First-principles data

| Compound | Space group | Case | expt. | Theory | Remark | Result |
|---|---|---|---|---|---|---|
| Ca$_8$Te$_3$SeH$_8$ | C2/m, #12 | - | - | N12 | doubtful | average electron effective mass 0.44 m₀ |
| wurtzite InP | P6$_3$mc, #186 | [0001]–[1$\bar{1}$00] shear strain: +2.25% | InP (P63mc): hole mass = 0.25 m_e (nanostructure, in the basal plane, magneto-photoluminescence up to 29 T) | DFT (PBEsol) | - | directional harmonic mean hole mass ⟨1/m$_h$*⟩⁻¹ 0.147 m₀; strain energy per atom 1.061 meV/atom; shear stress τ 0.600 GPa |